Benchmark for Nb3Si (Pm-3m)

Lattice constant a: calculated: PBEsol 4.025 Å; PBE 4.065 Å; r2SCAN 4.058 Å | experiment: 4.211 Å (cubic, Cu3Au type); 4.22 Å (diffraction)
Volume: calculated: PBE 16.8 Å³/atom; r2SCAN 16.7 Å³/atom; MS2 16.55 Å³/atom; PET-MAD-S 1.6 (machine-learned potential) 16.82 Å³/atom; LDA 16.27 Å³/atom; PET-OMAD-S (machine-learned potential) 16.35 Å³/atom; MACE-MPA-0 (machine-learned potential) 16.55 Å³/atom; SevenNet-l3i5 (machine-learned potential) 17.04 Å³/atom; PET-OMat-S (machine-learned potential) 17.06 Å³/atom; PBEsol 16.3 Å³/atom; vdW-DF-C09 16.48 Å³/atom | experiment: 18.79 Å³/atom (diffraction)
Band gap: calculated: LDA 0.00 eV; vdW-DF-C09 0.00 eV; r2SCAN 0.00 eV; PBEsol 0.00 eV; PBE 0.00 eV; MS2 0.00 eV | experiment: 0 eV (Cu3Au type, a metal, no gap)